tetragonal YLa2MgN (P4/mmm, No. 123); GGA-PBEsol; volume per atom 24.1 Å3/atom
monoclinic Y6AsPS4 (C2/m, No. 12); optPBE-vdW; calculated energy gap 0.00 eV
Be5STe4 (R3m), +1% biaxial strain in the (10-10) plane; GGA-PBEsol; volume per atom 20.7 Å3/atom
rhombohedral Zn2SiGeSe6 (R3, No. 146), +1.5% uniaxial strain along [0001]; HSE06+D3(BJ); volume per atom 20.9 Å3/atom
monoclinic LaHSe2 (P21/m, No. 11); r²SCAN+D3(BJ); formation enthalpy -1.47 eV/atom
cubic Ga4InCuO8 (F-43m, No. 216); HSE06 hybrid DFT; net magnetization 0.00 μ_B/atom
monoclinic AlLuBr4Cl2 (C2, No. 5); optB88-vdW; effective mass of electrons 0.63 m_0
tetragonal scheelite bismuth vanadium tetraoxide (I41/a, No. 88), +1% uniaxial strain along [001]; GGA-PBEsol (remark: without LO-TO splitting); highest phonon wavenumber at q = 0 (without LO–TO splitting) 809 1/cm [measured: unstrained BiVO4 (C2/c): highest zone-centre phonon 831 cm⁻¹ (295 K, Raman scattering)]
SnHg2TeSSe (P21); r2SCAN meta-GGA; effective mass of electrons 0.52 m_0
tetragonal NiRh (P4/mmm, No. 123); DFT-LDA; resistivity–mean free path product in the basal plane 4.014 10⁻¹⁶ Ω m²; c-axis resistivity scaling figure of merit (ρ_0λ) 4.190 10⁻¹⁶ Ω m²
Li3YSc2S3Te3 (P31m); r2SCAN meta-GGA (remark: without LO-TO splitting); highest phonon wavenumber at q = 0 (without LO–TO splitting) 387 1/cm
cubic GaIrRuMg (F-43m, No. 216); HSE06 hybrid DFT; lowest zone-center optical phonon frequency (negative if imaginary) 130.7 1/cm